DFT results

| crystal | symmetry | system | experiment | method | remark | result |
|---|---|---|---|---|---|---|
| TlSe-type In0.5Ga0.5Se | - | - | - | WC | - | cell volume per atom 24.5 Å3/atom |
| MnCd4Se5 | R3m, no. 160 | - | - | MACE-MPA-0 (machine-learned potential) | - | cell volume per atom 29.4 Å3/atom |
| MgGaInO4 | R3m, no. 160 | - | - | DFT (PBE) | - | calculated density 5.366 g/cm3; nearest-neighbor distance averaged over all atoms 2.010 angstrom; a 3.381 angstrom; c 25.59 angstrom; average Mg-site bond length (4 nearest neighbors) 2.005 angstrom |
| wurtzite cadmium selenide | P63mc, no. 186 | - | C33 = 84.3 GPa (hexagonal, single crystal, 298 K), C44 = 13.15 GPa (single crystal, 300 K), Poisson's ratio = 0.37, longitudinal speed of sound = 3.86 km/s (300 K), transverse speed of sound = 1.622 km/s (polycrystal, 295 K, ultrasonic pulse-echo), Debye temperature = 181 K | PBE+D3(BJ) | - | elastic stiffness constant C33 80.33 GPa; elastic stiffness constant C44 11.67 GPa; Poisson's ratio ν_H in the Hill approximation 0.376; polycrystalline longitudinal sound velocity 3.506 km s⁻¹; transverse acoustic velocity v_T in polycrystalline form 1.562 km s⁻¹; Debye characteristic temperature from elastic data 171.9 K |
| ZnScInO4 | R3m, no. 160 | uniaxial strain ∥ [1-100]: +3% | - | DFT (PBEsol) | - | harmonic mean of the directional hole effective masses 2.018 mₑ; strain energy 4.676 meV/atom; applied uniaxial stress (σ > 0 for tension) 4.254 GPa |
| PtNbSe2Te2 | P2/m, no. 10 | - | - | rev-vdW-DF2 | - | a 6.070 angstrom; b 3.713 angstrom; c 6.717 angstrom; calculated density 7.706 g/cm3; nearest-neighbor distance averaged over all atoms 2.642 angstrom; interaxial angle β in the conventional cell 93.60 deg |
| CuK2Sb | Cmcm, no. 63 | ε_biax = +2% in the (001) plane | - | DFT (r2SCAN) | - | harmonic mean of the directional hole effective masses 1.424 mₑ; strain energy 2.537 meV/atom; mean in-plane stress σ_∥ (positive = tensile) 0.648 GPa |
| Zn2Ti | P63/mmc, no. 194 | - | volume = 15.19 Å³/atom (diffraction) | DFT (PBE) | - | cell volume per atom 15.2 Å3/atom |
| hexagonal lithium antimonide | P63/mmc, no. 194 | - | band gap = 1.0 eV (hexagonal, n-type photocathode) | GW (G0W0 from PBEsol) | - | calculated band gap 1.11 eV |
| ZrHfS3Se | P3m1, no. 156 | - | - | r²SCAN+rVV10 | - | cell volume per atom 23.2 Å3/atom |
| CuSn | R-3m, no. 166 | in the AlCu lattice | - | DFT (r2SCAN) | - | electronic DOS in a window of about ±0.2 eV centered on the Fermi energy 0.259 states/eV per atom |
| ZnCaO2 | Cm, no. 8 | - | - | MACE-MPA-0 (machine-learned potential) | - | bulk modulus K 93 GPa |
| ZrCu | Cm, no. 8 | ε_biax = +2% in the (100) plane | - | DFT-LDA | - | electronic DOS in a window of about ±0.2 eV centered on the Fermi energy 1.049 states/eV per atom |
| rock-salt calcium selenide | - | - | - | DFT (PBE) | - | cell volume per atom 26.5 Å3/atom |
| Al2GaP2N | Imm2, no. 44 | - | - | vdW-DF | - | harmonic mean of the directional hole effective masses 0.319 mₑ; polycrystalline shear modulus in the Voigt-Reuss-Hill approximation 55.95 GPa; E_Hill 138.6 GPa |
| CuF2 (copper(II) fluoride) | Pbca, no. 61 | uniaxial strain ∥ [100]: -1% | - | rVV10 | - | net spin moment 0.00 μB/atom |
| CsCl-type cesium auride | - | uniaxial strain ∥ [001]: -2.4% | - | SevenNet-l3i5+D3(BJ) (machine-learned potential) | without LO-TO splitting | highest optical phonon frequency at Γ 61 cm-1 |
| ordered Mg0.5Zn0.5O | R-3m, no. 166 | - | - | DFT (PBEsol) | - | energy relative to the Cm phase -3.95 meV/atom |
| AlInCuCo | P4mm, no. 99 | - | - | PET-OMat-S (machine-learned potential) | - | bulk modulus K 113 GPa |
| Ge2SSe | R-3m | - | - | MACE-MPA-0 (machine-learned potential) | - | elastic stiffness constant C44 52.42 GPa; Poisson's ratio ν_H in the Hill approximation 0.286; polycrystalline longitudinal sound velocity 4.680 km s⁻¹; transverse acoustic velocity v_T in polycrystalline form 2.564 km s⁻¹; Debye characteristic temperature from elastic data 306.3 K |
| AsB3O6 | C2, no. 5 | uniaxial strain ∥ [001]: +2% | - | DFT-LDA | - | harmonic mean of the directional hole effective masses 3.107 mₑ; strain energy 1.832 meV/atom; applied uniaxial stress (σ > 0 for tension) 3.374 GPa |
| Ru3Sr2BaO9 | Cmmm, no. 65 | ε_biax = -1.5% in the (100) plane | - | SevenNet-l3i5 (machine-learned potential) | - | cell volume per atom 12.7 Å3/atom |
| HfS2 (hafnium disulfide) | - | 2D sheet | - | DFT (PBE) | - | EA 5.09 eV |
| Pb2MgTeO6 | Fm-3m, no. 225 | ε_biax = -0.75% in the (001) plane | unstrained Pb2MgTeO6 (Fm-3m): highest zone-centre phonon = 761 cm⁻¹ (powder, Raman) | PET-OMAD-S (machine-learned potential) | without LO-TO splitting | highest optical phonon frequency at Γ 760 cm-1 |
| Ni2FeO3 | P-3m1, no. 164 | ε_biax = +0.8% in the (10-10) plane | - | DFT (PBEsol) | not the ground state | net spin moment 1.16 μB/atom |
| sarcopside-type Ni3P2O8 | P21/c | - | - | PBE+U | - | net spin moment 0.46 μB/atom |
| Sn3Ge5S4Se4 | - | sheet, +3% biaxial strain in its plane | - | DFT (PBEsol) | - | harmonic mean of the directional hole effective masses 0.327 mₑ; strain energy 11.67 meV/atom; average in-plane stress σ_2D (+ tensile, − compressive) 2.893 N/m |
| ordered W0.25Mo0.75Te2 | Pmm2, no. 25 | ε_biax = +2% in the (010) plane | - | rev-vdW-DF2 | - | strain energy 9.395 meV/atom; mean in-plane stress σ_∥ (positive = tensile) 2.834 GPa |
| Pt2AlAuF12 | P-1, no. 2 | - | - | optB88-vdW | doubtful | harmonic mean of the directional hole effective masses 4.638 mₑ |
| NbTi2CN2 | P-3m1, no. 164 | ε_biax = -1.5% in the (0001) plane | - | DFT (PBEsol) | - | a 2.980 angstrom; c 7.596 angstrom; calculated density 6.500 g/cm3; nearest-neighbor distance averaged over all atoms 2.124 angstrom; min. C–1NN distance 2.117 angstrom; longest C–X distance (X = first-shell neighbor) 2.117 angstrom |
| Pb6C5Ge | Cm, no. 8 | - | - | PET-OMat-S (machine-learned potential) | - | polycrystalline shear modulus in the Voigt-Reuss-Hill approximation 42.36 GPa; E_Hill 105.5 GPa |
| MnK6Te4 | P63mc, no. 186 | spin-restricted | MnK6Te4 (P63mc): volume = 39.30 Å³/atom (diffraction) | DFT (PBEsol) | - | cell volume per atom 37.3 Å3/atom |